Calculated properties

## SrAlSiN3 (P21)
DFT-r2SCAN results
volume per atom: 12.2 A^3/atom

## TaW3Ru2 (Cmm2)
HISS results
volume per atom: 15.3 A^3/atom

## rhombohedral trimagnesium dinitride (R-3c, no. 167), -0.5% axial strain in the [0001] direction
DFT-PBEsol results
volume per atom: 12.0 A^3/atom

## AlInSi2S6 (Cm), +2.4% uniaxial strain along [100]
r²SCAN+D3(BJ) results
volume per atom: 21.0 A^3/atom

## K2NiF4-type dibarium stannate, +1% axial strain in the [110] direction
MACE-MPA-0 (machine-learned potential) results
volume per atom: 17.1 A^3/atom
lab value: unstrained Ba2SnO4 (I4/mmm): volume 16.17 Å³/atom (diffraction)

## ScRuGa5 (P4/mmm)
PET-OMat-S (machine-learned potential) results
volume per atom: 17.4 A^3/atom

## chalcopyrite AISe (I-42d, no. 122), (110) in-plane biaxial strain of +1.5%
optPBE-vdW results
volume per atom: 29.8 A^3/atom
lab value: unstrained AgInSe2 (I-42d): volume 27.27 Å³/atom (diffraction)

## MgGeP2O8 (C2/m)
DFT-PBEsol results
volume per atom: 10.6 A^3/atom

## Pb3Ge3S2Se2Te2 (Cm)
optB88-vdW results
volume per atom: 28.5 A^3/atom

## tetragonal PtCaSiN (P4/nmm, no. 129)
TPSS results
volume per atom: 16.0 A^3/atom

## trigonal Hf2N2S (P-3m1, no. 164), P = 8 GPa
CHGNet 0.3.0 (machine-learned potential) results
volume per atom: 13.6 A^3/atom

## Ge4SSeTe2 (R3m)
HISS results
volume per atom: 25.0 A^3/atom

## cubic Ni2Ta (Fd-3m, no. 227)
DFT-PBEsol results
volume per atom: 12.5 A^3/atom
lab value: Ni2Ta (I4/mmm): volume 13.11 Å³/atom (diffraction)

## β1-AlCu3
EAM (force field) results
volume per atom: 13.2 A^3/atom

## ilmenite-type MgGeO3 (R-3)
DFT-r2SCAN results
volume per atom: 9.7 A^3/atom
lab value: volume 9.67 Å³/atom (diffraction)

## tetragonal lanthanum orthoniobate (I41/a, no. 88), (001) in-plane biaxial strain of -0.8%
r²SCAN+SOC results
volume per atom: 14.0 A^3/atom
lab value: unstrained LaNbO4 (C2/c): volume 13.95 Å³/atom (diffraction)

## tetragonal Al2AgNaS4 (I-4, no. 82), (001) in-plane biaxial strain of +1%
r²SCAN+D3(BJ) results
volume per atom: 21.6 A^3/atom

## rhombohedral BaSrNH (R3m, no. 160)
PBEsol+D3(BJ) results
volume per atom: 20.2 A^3/atom

## orthorhombic ordered InP0.2As0.8 (Imm2, no. 44)
DFT-r2SCAN results
volume per atom: 27.9 A^3/atom

## rhombohedral HfMnBr6 (R-3, no. 148)
DFT-r2SCAN results
volume per atom: 28.9 A^3/atom

## monoclinic SnSr2I6 (C2/m, no. 12), (001) in-plane biaxial strain of +1.5%
HSE06+D3(BJ) results
volume per atom: 42.6 A^3/atom

## tetragonal ordered BaS0.5Se0.5 (P4/mmm, no. 123)
MS2 results
volume per atom: 34.6 A^3/atom

## In3Al2GaP5Bi (Cm)
DFT-r2SCAN results
volume per atom: 24.7 A^3/atom

## tetragonal ordered Rb0.5Li0.5Cl (P4/nmm, no. 129), +2.4% axial strain in the [001] direction
DFT-PBEsol results
volume per atom: 25.8 A^3/atom

## Ni8Ga (I4/mmm)
DFT-r2SCAN results
volume per atom: 10.8 A^3/atom

## cubic AgNa3F3Br (Pm-3m, no. 221)
DFT-HSE06 results
volume per atom: 17.6 A^3/atom

## Li2ZrCl6 (R-3)
rev-vdW-DF2 results
volume per atom: 22.4 A^3/atom

## Ti2IrSi5 (C222)
PET-OMat-S (machine-learned potential) results
volume per atom: 14.0 A^3/atom

## TaV4 (I4/m)
DFT-PBEsol results
volume per atom: 14.0 A^3/atom

## Rh2ZnIn (P4/mmm)
DFT-HSE06 results
volume per atom: 14.8 A^3/atom

## BaSrMo2O8 (Pm), -0.8% biaxial strain in the (100) plane
r²SCAN+SOC results
volume per atom: 16.3 A^3/atom

## monoclinic Ga2Al2TeSe2S (Pm, no. 6)
rVV10 results
volume per atom: 26.6 A^3/atom